formula; space group; case; theory; remark; volume [Å³ per atom]; observed
rhombohedral LiLa2FeO6; R-3; -; SevenNet-0 (machine-learned potential); not the ground state; 11.7; -
η2-AlCu; -; +1.5% isotropic strain within the (001) plane; r2SCAN; -; 14.0; unstrained AlCu (C2/m): volume 14.03 Å³/atom (diffraction)
rhombohedral LaYSbBi; R3m; uniaxial strain ∥ [11-20]: +1%; HSE06; -; 33.1; -
orthorhombic Ca2Zn4AlSi3; C222; -; HSE06; -; 18.4; -
cubic Re3Si; Fm-3m; -; r2SCAN; -; 14.0; -
monoclinic MgPb3S4; C2/m; +2% isotropic strain within the (001) plane; PBEsol; -; 24.3; -
trigonal ZrTiVN3; P3m1; +1.6% isotropic strain within the (0001) plane; r2SCAN; -; 10.3; -
trigonal TaNb2WCo8; P3m1; -; HISS; -; 12.1; -
tetragonal Ru3Co3Ni; I4mm; -1.5% isotropic strain within the (001) plane; PBEsol; -; 11.5; -
monoclinic LiGe2P3; Cc; -; PBEsol; -; 20.2; -
trigonal AlS; P-3m1; -; HSE06+D3; -; 22.2; -
hexagonal BaAl2Fe2O7; P63/m; 4.5 GPa; MACE-MPA-0 (machine-learned potential); -; 12.7; -